Computed values

compound & space group & case & method & remark & calculated lowest direct bandgap [eV] & measured \\
\hline
γ-Si3N4 & Fd-3m & - & PBE+D2 & - & 3.384 & band gap 4.85 eV (powder, soft X-ray emission and absorption) \\
NaCuCl₂ & P3m1 & - & DFT-r2SCAN & - & 1.298 & - \\
LaYAl₂O₆ & R32 & (0001) biaxial strain, ε = +2.4% & HSE06@PBE & - & 6.788 & - \\
6H-carborundum & - & - & DFT-PBEsol & - & 3.026 & SiC (3C, F-43m): smallest direct gap 6.0 eV (298 K) \\
BaYbPBr & R3m & -3.6% uniaxial deformation along [0001], cell otherwise fixed & DFT-PBE & 4f levels left out & 1.379 & - \\
otavite (cadmium(II) carbonate) & R3̄c & - & revPBE & - & 3.889 & - \\
antifluorite disodium selenide & - & (110) biaxial strain, ε = +2% & DFT (LDA) & - & 1.822 & - \\
CaSnPbCl₆ & P312 & - & revTPSS & - & 3.059 & - \\
NaLiAg₂In₄S₈ & C2 & - & DFT-PBE & - & 1.214 & - \\
GeSiO₄ & P4̄2₁m & uniaxially strained by +0.5% along [001] & HSE06@PBE & - & 4.898 & - \\
trizinc diphosphide & Ia3̄ & under 5 GPa pressure & DFT-PBEsol & - & 0.145 & Zn3P2 (P42/nmc) at ambient pressure: band gap 1.5 eV (300 K, direct) \\
HfSiC2 & P63mc & - & HSE06@PBE & - & 1.901 & - \\
HfZrSe₄ & P4̄m2 & - & r2SCAN+D3(BJ)+SOC & - & 0.649 & - \\
Ba2ZrSnO6 & P4/mmm & - & DFT-r2SCAN & - & 4.248 & BaZr0.5Sn0.5O3 (alloy, Pm-3m): band gap 4.2 eV (UV-vis diffuse reflectance at room temperature) \\
K₂HgTiTe₄ & I4̄2m & (001) biaxial strain, ε = -1.5% & DFT-HSE06 & - & 2.112 & - \\
Mg₃Cd₂O₅ & Immm & - & DFT-HSE06 & - & 3.192 & - \\
W₃MoS₄Se₄ & Cm & under biaxial strain of +1.6% in the (100) plane, other dimensions fixed & LAK & - & 1.534 & - \\
W₂MoS₅Se & - & 2D slab, uniaxial ε = +1% along the shortest lattice translation & GFN1-xTB (tight binding) & - & 1.651 & - \\
Cu₄NBr & P4̄3m & - & PBE+U & - & 1.166 & - \\
KLiO & P6₃/mmc & - & HSE06@PBE & - & 4.132 & - \\
YSc2InN4 & R3m & - & DFT-r2SCAN & - & 1.954 & - \\
GeSi₃O₈ & P3 & under 3 GPa pressure & HSE06@PBE & - & 6.928 & - \\
Ga₄TeSe₃ & P3m1 & uniaxially strained by -2.4% along [112̄0] & PBE+rVV10L & - & 0.443 & - \\
Sc₇InN₈ & P2/m & under 12 GPa pressure & DFT-PBE & - & 0.332 & - \\
sodium azide & C2/m & under 6 GPa pressure & HSE06@PBE & - & 5.962 & - \\
rocksalt burnt lime & Fm3̄m & under 9 GPa pressure & DFT-PBE & - & 3.987 & CaO (NaCl type, Fm-3m) at ambient pressure: smallest direct gap 6.88 eV (single crystal, 2 K, direct gap at X point) \\
Si₃C₅ & Cm & - & HSE06@PBE & doubtful: the step to a band edge, which was taken from another method's bands, may not hold here & 1.134 & - \\
scandium orthoaluminate & Pm3̄m & - & GW (G0W0 from PBEsol) & - & 4.123 & - \\
GaAl₂N₃ & C222 & (100) biaxial strain, ε = +1% & PBE0@PBE & - & 5.107 & GaAl2N3 (alloy, P63mc): band gap 4.87 eV (film, optical transmittance and reflectance) \\
tetragonal perovskite lead(II) titanate & - & uniaxially strained by -1.5% along [100] & DFT-PBE & - & 2.795 & - \\
berndtite (stannic sulfide) & P3̄m1 & - & HSE06@PBE & - & 2.592 & smallest direct gap 2.88 eV (optical measurement) \\
GeF2 & P212121 & - & GLLB-SC & - & 6.740 & - \\